Computed values

* MnRhLi2 in Fm-3m, at 3 GPa: DFT-PBE magnetization M 1.1 Bohr magnetons per atom
* bcc elemental iron in Im-3m: rev-vdW-DF2 magnetization M 2.1 Bohr magnetons per atom [measured: saturation moment per atom 2.2 μB (bcc)]